DFT-HSE06 predicts that CaAl2S4 (calcium thioaluminate) (I422, No. 97) (-0.8% uniaxial strain parallel to [100]) has a calculated energy band gap of 4.52 eV. In experiments on unstrained CaAl2S4 (Fddd), the band gap is 4.83 eV (single crystal, 13 K, optical absorption).

MACE-MPA-0 (machine-learned potential) predicts that CdPbAs2 (Ama2) has a bulk elastic modulus of 45 GPa.

DFT-HSE06 predicts that Cd5S4Se (I4/m, No. 87) has a photon energy at which the absorption coefficient reaches 10 μm⁻¹ of 3.193 eV, an optical reflectance for 589 nm light of 24.77 %, a 589 nm refractive index of 2.981, a k at 589 nm of 0.004, a 193 nm refractive index of 1.663 and a k at 193 nm of 2.008.

DFT-PBEsol predicts that CaCoSb2 (P4/nmm) has a lattice parameter a of 4.262 Å, a unit-cell edge length c of 9.840 Å, a mass density of 6.364 g/cc, a mean nearest-neighbor separation of 2.805 Å, a shortest Sb–neighbor distance in the first coordination shell of 2.501 Å and a distance from Sb to its farthest first-shell neighbor of 3.300 Å.

B1WC predicts that SnGeSSe3 (P21/m, No. 11) (+4.5% equibiaxial strain in (100)) (remark: doubtful) has a calculated minimum vertical band gap of 1.002 eV.

DFT-HSE06 gives Sc2RuNi (Fm-3m, No. 225) a calculated energy band gap of 0.00 eV.

PBE0-1/3 predicts that Bi2GeO5 (Cmc21, No. 36) has a calculated energy band gap of 5.07 eV. In experiments on Bi2GeO5 (orthorhombic, Cmc21), the optical gap is 3.35 eV (powder, nanostructure, from absorption edge near 370 nm, nanosheet microflowers, UV-vis diffuse reflectance).

MACE-MPA-0 (machine-learned potential) gives MoPtPdSi3 (P4mm, No. 99) (under an applied pressure of 20 GPa) an average volume per atom of 13.1 Å3/atom.

DFT-r2SCAN gives MgGa2Te4 (I422, No. 97) (under an applied pressure of 6 GPa) an average DOS within approximately ±0.2 eV of the Fermi level of 0.064 states/eV per atom.

MS-B86bl predicts that zinc aluminate spinel (Fd-3m, No. 227) (remark: doubtful: it includes the strain energy of another functional's geometry) has a formation enthalpy of -2.53 eV per atom. Experiment gives ZnAl2O4 (Fd-3m) a formation enthalpy of -2071 kJ/mol (298 K).

DFT-PBEsol predicts that NdMgPO (R-3m, No. 166) (+1.6% equibiaxial strain in (11-20)) has a maximum site-projected spin moment of 2.851 μ_B, a strain energy of 3.883 meV per atom and an average of the two in-plane principal stresses (tension taken as positive) of 2.205 GPa.

PBEsol+U gives Sr2NiTeO6 (Immm) (spins 120° spiral) a maximum site-projected spin moment of 1.805 μ_B and a total energy relative to the ferromagnetically initialised calculation of -24.36 meV per Ni atom.

DFT-PBEsol gives Pb2TeSe (Ima2, No. 46) (fixed In2TeSe cell) an average DOS within approximately ±0.4 eV of the Fermi level of 0.354 states/eV per atom.

DFT-r2SCAN predicts that TaTi3C2Ge2 (Pmm2, No. 25) (+0.8% uniaxial strain parallel to [001]) has an optical reflectance for 589 nm light of 46.81 %, a 589 nm refractive index of 3.608, a k at 589 nm of 2.429, a 193 nm refractive index of 1.599 and a k at 193 nm of 2.407.

AM05 predicts that MnRh (Pm-3m, No. 221) (magnetic configuration: parallel) has an average DOS within approximately ±0.4 eV of the Fermi level of 0.804 states/eV per atom, a near-EF spin polarization of 69.46 % and a maximum site-projected spin moment of 3.387 μ_B. In the lab, MnRh (tetragonal CuAu (L1_0) type, P4/mmm) shows an ordered moment of 2.3 μB (for Mn, 77 K, neutron diffraction).

DFT (LDA) predicts that 2H-copper(I) chromite (+0.75% equibiaxial strain in (0001)) has a net magnetization of 0.75 μB per atom.

DFT-HSE06 predicts that Ba2Pd6GaAs (R-3m, No. 166) has a lowest zone-center optical phonon frequency (negative if imaginary) of 50.21 1/cm.

r2SCAN+D3(BJ)-ATM+SOC predicts that AlW4 (I4/m, No. 87) has a calculated energy band gap of 0.00 eV.

r2SCANh gives Ac2SiI2 (P-3m1, No. 164) (-1% equibiaxial strain in (0001)) a calculated minimum vertical band gap of 0.876 eV.

DFT-r2SCAN predicts that NaCuCdS2 (P3m1, No. 156) (under an applied pressure of 6 GPa) has an electron effective mass m* of 0.21 m_e.

DFT-r2SCAN gives Na3Mn2BiO6 (C2, No. 5) ((001) plane strained biaxially by +2.25%, remaining dimensions unchanged) a maximum site-projected spin moment of 3.687 μ_B, a strain energy of 9.912 meV per atom and an average of the two in-plane principal stresses (tension taken as positive) of 5.659 GPa.

PET-OMat-S (machine-learned potential) gives HfSc3Ru6Ni2 (R3m, No. 160) a bulk elastic modulus of 186 GPa.

OFR2 gives SrNi2Ga2 (P4/nmm, No. 129) (remark: doubtful: it includes the strain energy of another functional's geometry) a relative energy vs. the I4/mmm polymorph of 6.91 meV per atom.

DFT-PBEsol gives Ca3Hg2AsP3 (Cm, No. 8) a formation enthalpy of -0.73 eV per atom.

SevenNet-l3i5 (machine-learned potential) predicts that Fe5NiSi2 (P-4m2, No. 115) (remark: without LO-TO splitting) has a highest Γ-point phonon frequency of 330 1/cm.

DFT (LDA) gives Mn3PtN (P-4m2, No. 115) a net magnetization of 0.00 μB per atom.

MACE-MPA-0 (machine-learned potential) gives TaCu6Al5 (Cmmm, No. 65) an average volume per atom of 13.7 Å3/atom.

PBEsol+DMFT predicts that MoPt4 (I4/m, No. 87) has a largest paramagnetic-state d-shell local moment at long times of 0.119 μ_B, a largest instantaneous d-shell magnetic moment of 1.801 μ_B and a mass enhancement m*/m of 1.039.

mBJ predicts that Ga4AlP5 (I-4m2, No. 119) (under an applied pressure of 6 GPa) (remark: doubtful) has a 193 nm refractive index of 2.107.

PBEsol+SOC gives Tl2MnF6 (P-3m1) a maximum site-projected spin moment of 2.683 μ_B and a largest absolute orbital contribution to an atom's magnetic moment of 0.024 μ_B.

DFT-PBEsol gives Li2Ta2SeS3 (P3m1, No. 156) a formation enthalpy of -1.28 eV per atom.

DFT-r2SCAN predicts that PrCoSi (P4/nmm) (remark: doubtful) has a formation enthalpy of -0.75 eV per atom.